First-principles data

r²SCAN+rVV10 run on HgZr₃O (Pm3̄m, cubic) finished: D_calc = 9.18 g/cc, decomposition energy ΔEd (compound minus competing phases) = 86 meV/atom, E_coh = 5.54 eV per atom, total density of states (TDOS) at EF = 0.65 per eV per atom
r²SCAN+rVV10 run on GeP₂S₆ (R3, rhombohedral) finished: calculated band gap = 1.17 eV
r2SCAN meta-GGA run on ilmenite-type calcium stannate finished: shear modulus μ = 61 GPa, Young modulus = 160 GPa [experimental value: CaSnO3 (Pnma): shear modulus = 88 GPa (powder, ultrasonic interferometry)]
r²SCAN+rVV10 run on LiNbO3-type zinc metastannate (R3c, rhombohedral) finished: shear modulus μ = 85 GPa, Young modulus = 224 GPa
r2SCAN meta-GGA run on Al₉Ir₃Ce₂ (Cmcm, orthorhombic) finished: shear modulus μ = 92 GPa, Young modulus = 223 GPa
DD-r²SCANH with spin-orbit coupling run on (C₄H₄N₂)(C₂I₂) (P1̄, triclinic) finished: DD-r²SCANH direct–fundamental gap difference Eg,dir − Eg = 0.14 eV
r²SCAN, for the best-conducting or the mean polarisation run on RhMnSi (Pnma, orthorhombic) (remark: above a zero of ε1 at 0.70 eV that is too damped to count) finished: Epl of the lowest plasmon mode (best-conducting or average polarization) = 20.35 eV
r²SCAN with independent particles and HSE06's gap, where absorption reaches 1 per μm run on Ba₂Si₃O₈ (dibarium trisilicate) (P2₁/c, monoclinic), gap: HSE06, wavelength: 589, thickness: 500 (remark: 0.64 eV above the gap) finished: photon energy at which the absorption coefficient reaches 1 μm⁻¹ = 7.01 eV